DFT results

## Ag₁₆SnGe₇O₂₄ [P1, triclinic]
HSE results
net magnetization: 0.00 μ_B/atom

## ZnHfN₂ (101̄1) surface [P3m1, trigonal]
r²SCAN results
remark: may be polar
surface formation energy: 1.71 J m⁻²

## Ti₂BN [Cmcm, orthorhombic]
r²SCAN results
calculated density: 4.96 g/cm³
energy above the lowest-energy combination of other phases: 19 meV per atom
cohesive energy: 6.53 eV atom⁻¹
total DOS at the Fermi energy: 0.34 per eV per atom

## Lu₆TaBi₂ (213̄0) surface [P6̄2m, hexagonal]
r²SCAN results
surface formation energy: 0.98 J m⁻²

## Ca₂₄Co₅GaO₃₆ [P3̄, trigonal]
r²SCAN+U results
mean atomic volume: 12.1 A^3/atom

## Cu₂HgGeSe₃S [Cm, monoclinic]
HSE results
computed bandgap energy: 0.65 eV

## LiAgI₂ [P3m1, trigonal]
r²SCAN+rVV10 results
formation energy per atom: -0.80 eV atom⁻¹

## CuInSnS₄ [P4₁22, tetragonal]
r²SCAN results
computed bandgap energy: 1.08 eV
lab value: CuInSnS4 (alloy, Fd-3m): band gap 1.52 eV (UV-vis-NIR spectroscopy)